Calculated properties

| compound | symmetry | case | method | remark | result | experimental value |
|---|---|---|---|---|---|---|
| Na4SSe | Amm2 | - | PBE | - | minimum optical phonon frequency ω_min at the Γ point (imaginary modes negative) -75.60 1/cm | - |
| MgSn2O3 | P3m1, trigonal | - | HSE06@PBE | - | computed band gap 1.2 eV | - |
| Na6SbBi | P-6m2, hexagonal | - | rVV10 | doubtful: it includes the strain energy of another functional's geometry | ΔHf -0.4 eV per atom | - |
| Ti3VO8 | C222, orthorhombic | - | PBEsol | - | ΔHf -2.9 eV per atom | - |
| K2NiF4-type Rb2MgF4 | - | in the Rb2MnF4 lattice | PBE | doubtful | directionally averaged hole effective mass (harmonic mean) 4.870 mₑ | - |
| TaNbV2N4 | Pm, monoclinic | - | LDA | - | DOS within ~0.4 eV of EF 0.178 states/eV per atom | - |
| SiCO4 | C2221, orthorhombic | under uniaxial strain of -1.2% in the [001] direction | MACE-MPA-0 (machine-learned potential) | - | strain energy per atom 0.411 meV atom⁻¹; stress along the uniaxial loading direction (positive for tension) -1.032 GPa | - |
| Ge3C | C2/m | +1% biaxial strain in the (010) plane | SevenNet-0 (machine-learned potential) | - | strain energy per atom 0.705 meV atom⁻¹; mean biaxial stress (tension positive) 0.615 GPa | - |
| Nb2O5 | Cmmm | +2.4% uniaxial strain along [100], other dimensions held | PBE | - | average nearest-neighbour interatomic distance 1.960 Å; shortest Nb nearest-neighbour distance 1.925 Å; maximum distance from Nb to its first-shell neighbors 2.247 Å | - |
| RbAlSiO4 | P63 | +1.5% uniaxial strain along [11-20] | PET-OMAD-S+D3(BJ) (machine-learned potential) | - | strain energy per atom 0.847 meV atom⁻¹; stress along the uniaxial loading direction (positive for tension) 1.251 GPa | - |
| MgZn3Se4 | P3m1, trigonal | - | PBEsol+D3(BJ) | - | cell volume per atom 23 Å³ per atom | - |
| Sn5S3Se7 | P3m1 | +1.5% biaxial strain in the (0001) plane | SevenNet-0+D3(BJ) (machine-learned potential) | doubtful: it relaxed to a cell whose proportions differ from the given one's by over 8% | strain energy per atom 3.340 meV atom⁻¹; mean biaxial stress (tension positive) 1.471 GPa | - |
| AgAl | P-6m2, hexagonal | - | PBE | - | DOS within ~0.2 eV of EF 0.256 states/eV per atom; Fermi-surface average of vF 10.02 10⁵ m/s | - |
| HfO2 | C2/m | - | BLYP | - | computed lowest direct bandgap 5.147 eV | HfO2 (monoclinic, P21/c): smallest direct gap 5.61 eV (powder, 300 K, diffuse reflectance) |
| RuWO5 | Amm2, orthorhombic | - | CHGNet 0.3.0 (machine-learned potential) | - | K0 170 GPa | - |
| Hf3Sn3N8 | R3, rhombohedral | - | PET-OMat-S (machine-learned potential) | - | ΔHf -0.6 eV per atom | - |
| NiB2C2 | Pnnm, orthorhombic | - | PBE | - | cell parameter a 4.689 Å; b-axis lattice constant 6.472 Å; lattice constant c 2.724 Å | - |
| Mg2ZnO3 | P-3m1, trigonal | - | PET-OMat-S (machine-learned potential) | - | cell volume per atom 10 Å³ per atom | - |
| InGaSe2 | R3m, rhombohedral | - | PBE+D3 | - | computed lowest direct bandgap 0.246 eV | - |
| Zr3TiSi4 | Pm, monoclinic | under uniaxial strain of -1% in the [010] direction | PET-OMAD-S (machine-learned potential) | - | cell volume per atom 17 Å³ per atom | - |
| InGa2Sb3 | P63mc, hexagonal | - | PBE | - | cell parameter a 4.482 Å; lattice constant c 22.19 Å; calculated density 5.328 g/cm3; average nearest-neighbour interatomic distance 2.726 Å | - |
| rhombohedral LiNbO3 | R3c, rhombohedral | (11-20) in-plane biaxial strain of +2.4% | HSE06@PBE | - | computed lowest direct bandgap 5.371 eV | unstrained LiNbO3 (R3c): smallest direct gap 4.0 eV (single crystal, 298 K, direct transition) |
| AuCuIn2Sn6 | C2, monoclinic | - | PBEsol | - | ΔHf -0.1 eV per atom | - |
| CdBr2 | - | two-dimensional (2D) nanosheet, in the CdCl2 lattice | revPBE+D3(BJ) | - | conduction band minimum below the vacuum level 3.4 eV | - |